formula  space group  system  functional  result  observed
R8 tin  -  under an applied pressure of 2.5 GPa  RPBE  N(E) within ~0.2 eV of E_F 0.213 states/eV per atom  -
ordered PbS0.2Te0.8  #139  biaxially strained by -1% in the (001) plane  MACE-MPA-0 (machine-learned potential)  strain energy per atom 2.114 meV per atom; mean biaxial stress (tension positive) -1.032 GPa  -
IrCu2Al6  #139  under an applied pressure of 3 GPa  MS2  volume 15.7 Å3/atom  -
β-mercury  -  -  rev-vdW-DF2  computed electronic band gap 0.00 eV  band gap = 0 eV (β, a metal, no gap)
CdPb2Te3  #5  -  PET-OMat-S (machine-learned potential)  formation energy -0.38 eV per atom  -
Pt3Mg3SnSb  Pmm2  -  PBE  calculated density 10.05 g/cm3; mean nearest-neighbour (NN) spacing 2.749 Å; a-axis lattice constant 4.733 Å; lattice parameter b 6.513 Å; lattice parameter c 4.818 Å; Mg-site bond length averaged over the 12 nearest neighbours 2.991 Å  -
wurtzite magnesium oxide  #186  shear strain of +5.4% between the [1-100] and [0001] directions  PBE  hole effective mass (harmonic mean over directions) 1.036 m₀; strain energy per atom 6.487 meV per atom; shear stress 3.162 GPa  -
rokühnite (H4FeO2Cl2)  -  biaxially strained by +0.5% in the (010) plane  PBEsol  volume 11.9 Å3/atom  unstrained H4FeO2Cl2 (C2/m): volume = 12.57 Å³/atom (diffraction)
K3NbO8  #121  -  PBEsol  a-axis lattice constant 6.792 Å; lattice parameter c 7.768 Å; calculated density 3.134 g/cm3; mean nearest-neighbour (NN) spacing 1.832 Å; min. O–1NN distance 1.488 Å; distance from oxygen to the furthest atom in its first coordination sphere 1.488 Å  a = 6.79, c = 7.88 Å (K3CrO8 type)
AuScTi2O6  Pmm2  -  PBEsol  hole effective mass (harmonic mean over directions) 1.415 m₀  -
Ti3C2Si  #194  biaxially strained by +1.6% in the (0001) plane  LDA  N(E) within ~0.4 eV of E_F 0.296 states/eV per atom; strain energy per atom 7.777 meV per atom; mean biaxial stress (tension positive) 6.724 GPa  -
Hf3Co3Sb4  #220  -  PBE  net magnetization 0.02 μB/atom  -